Calculated properties

crystal, symmetry, functional, remark, result
PdSi2, Pa-3, r²SCAN, -, cell volume per atom 17.0 Å³/atom
Ga2SeSi(101), I-42d, r²SCAN, may be polar, surface energy 0.85 J/m^2
GdNaRu3Si3, P4/nmm, "r²SCAN, with faces that a learned potential relaxed and DFT didn't", -, "E_f (5 nm NP, from slabs relaxed by MLIP, not DFT) -0.558 eV atom⁻¹"
As3TeY4, Pm-3m, r²SCAN, -, density ρ 5.70 g/cc; E_compound − E_competing phases 67 meV/atom; E_coh 5.16 eV atom⁻¹; DOS at EF 0.20 per eV per atom
O3SnZr, R-3, HSE, -, calculated direct band gap 4.06 eV; calculated band gap including spin-orbit coupling 3.15 eV
Rb3TaTe4, Pnma, r²SCAN+rVV10, -, bulk modulus 15 GPa
Al2CaLi2N2O2(130), P4_2/m, r²SCAN, -, surface energy 1.29 J/m^2
As3GaIn2, Imm2, r²SCAN, -, bulk modulus 62 GPa
Ag2O, Ibam, "the study of doping limits (r²SCAN, against HSE06's band edges)", -, n-type doping limit below the CBM -0.23 eV
CsHf12N15, P-62m, r²SCAN, -, enthalpy of formation -1.69 eV atom⁻¹
CaZn(SO4)2, P-4n2, "an estimate of Ce³⁺'s light (r²SCAN+U ΔSCF and a learned potential's force constants, scaled to measurement)", -, estimated Ce³⁺ 5d→4f emission energy 3.85 eV
AgCaMo2O8, P2_1, r²SCAN+U, -, density ρ 5.02 g/cc; E_compound − E_competing phases 44 meV/atom
Zr5Pd5Cu2Au8, P2/c, r²SCAN, -, E-modulus 131 GPa
LT-Mo2O8Zr, -, HSE, -, calculated direct band gap 4.78 eV
Sn2O3, Pca21, r²SCAN+rVV10, -, bulk modulus 49 GPa
NaNbN2, R-3m, HSE, -, calculated direct band gap 2.22 eV; calculated band gap including spin-orbit coupling 1.88 eV